First-principles data

InAuTe4 [C2/m], -1.5% biaxial strain parallel to (001)
functional: PET-OMat-S (machine-learned potential)
elastic strain energy: 2.573 meV atom⁻¹
⟨σ∥⟩ (tension positive): -0.843 GPa

Hg2MgS3 [Cmc21]
functional: r2SCAN
directional harmonic mean hole mass ⟨1/mh*⟩⁻¹: 0.397 m0

ZnMgS2 [Pmc21]
functional: r2SCAN
remark: without LO-TO splitting
maximum zone-center phonon frequency (no LO-TO splitting): 356 cm⁻¹

Ga7P3Bi2Sb2 [R3m]
functional: PBEsol
remark: without LO-TO splitting
maximum zone-center phonon frequency (no LO-TO splitting): 345 cm⁻¹

Mo3Ti3Ge2Si [P-62m]
functional: r2SCAN
remark: doubtful
ab-plane electron-phonon resistivity at 300 K: 206.6 μΩ cm
c-axis resistivity due to electron-phonon scattering at 300 K: 60.86 μΩ cm
electron-phonon interaction constant lambda: 1.126
mean free path le of conduction electrons at 300 K: 1.415 nm

ZnRh2TiLa [I-4m2]
functional: PBEsol
lowest optical phonon frequency at Γ (imaginary shown as negative): 90.90 cm⁻¹

CsKH2I4 [I422], at 1 GPa
functional: LDA
V/N: 33 Å³/atom

WTiGeSi3 [C2]
functional: r2SCAN
ΔHf: -0.3 eV atom⁻¹

Fe10SiGe [C2/m]
functional: N12
density of states within about 0.4 eV of the Fermi energy: 0.905 states/eV per atom
spin polarization near EF: -6.16 %
highest spin moment of any atom: 2.311 μB

Ag2Te2Se [C2/m], shear strain of +3.6% between the [100] and [010] directions
functional: HISS
density of states within about 0.2 eV of the Fermi energy: 0.336 states/eV per atom
elastic strain energy: 0.805 meV atom⁻¹
tangential stress: 0.266 GPa

ReTi2V9 [Cmmm], +3% equibiaxial strain in (010), other strain components zero
functional: PBEsol
lowest optical phonon frequency at Γ (imaginary shown as negative): 127.5 cm⁻¹

Heusler InAg2Sc
functional: r2SCAN
calculated Eg: 0.0 eV

AlInO3 [R3m], P = 3 GPa
functional: PET-OMat-S (machine-learned potential)
κl,avg (300 K): 26.19 W/m-K
lattice thermal conductivity perpendicular to the c axis at 300 K: 27.97 W/m-K
c-axis phonon thermal conductivity κph at T = 300 K: 22.62 W/m-K
mean phonon thermal conductivity κph at 300 K, excluding phonon-isotope scattering: 26.24 W/m-K

RbRaF6 [Pm-3], -2% uniaxial strain along [001]
functional: r2SCAN
remark: without LO-TO splitting
maximum zone-center phonon frequency (no LO-TO splitting): 314 cm⁻¹

BiInSe2 [R3m]
functional: r2SCAN
ΔHf: -0.4 eV atom⁻¹

Ga4AlP2As3 [R3m], +1.5% biaxial strain in the (0001) plane
functional: HSE06
calculated minimum direct band gap: 1.694 eV
elastic strain energy: 5.501 meV atom⁻¹
⟨σ∥⟩ (tension positive): 2.615 GPa

In5PAs4 [I-4m2], +2.4% biaxial strain in the (001) plane
functional: PBEsol
remark: without LO-TO splitting
maximum zone-center phonon frequency (no LO-TO splitting): 287 cm⁻¹

Mg3Hg2Se3Te2 [Cm]
functional: HSE06
CBM effective mass: 0.14 m0

Cs3RbAu2P2 [Pm]
functional: PBEsol+D3(BJ)
directional harmonic mean hole mass ⟨1/mh*⟩⁻¹: 0.933 m0

Hf2CN [Pmmn]
functional: WC
calculated Eg: 0.0 eV

LaSr2NaTe4 [P2/m]
functional: PBEsol
remark: doubtful
static k value: 14

InSb
functional: PBEsol
V/N: 34 Å³/atom
experiment: volume 34.12 Å³/atom (diffraction)

Ag2CaTe2 [P-3m1]
functional: AM05
ΔHf: -0.6 eV atom⁻¹

SnPbO3 [R-3]
functional: PBEsol
V/N: 17 Å³/atom
experiment: SnPbO3 (Fd-3m): volume 15.39 Å³/atom (diffraction)

Sn2PtSe5S [Cm]
functional: r²SCAN+rVV10
average distance from Se to its 3 nearest neighbors: 2.639 angstrom
average distance from S to its 3 nearest neighbors: 2.529 angstrom

NiRh5 [P4/mmm], P = 4 GPa
functional: HSE06
remark: without LO-TO splitting
maximum zone-center phonon frequency (no LO-TO splitting): 284 cm⁻¹

PbGa2BaO6 [R-3]
functional: HISS
calculated Eg: 4.7 eV

Mg2SiGe2 [Cm]
functional: HSE06
density of states within about 0.2 eV of the Fermi energy: 0.170 states/eV per atom

Cu3BiTe4 [C2/m]
functional: r2SCAN
V/N: 25 Å³/atom

Sb2Se2Te [R-3m], +3% shear strain between [11-20] and [0001]
functional: M06
remark: doubtful: the step to a band edge, which was taken from another method's bands, may not hold here
calculated Eg: 1.5 eV

SnCu2MgSeTe3 [Cm]
functional: PBEsol
compression modulus: 51 GPa

Hf2AlC MAX phase [P63/mmc]
functional: r2SCAN
mass per unit volume: 9.936 g/cc
⟨dNN⟩: 2.446 angstrom
cell parameter a: 3.264 angstrom
c lattice constant: 14.34 angstrom
average Hf-site bond length (3 nearest neighbors): 2.261 angstrom
experiment: density 9.94 g/cm³ (theoretical density from lattice parameters), a = 3.28, c = 14.36 Å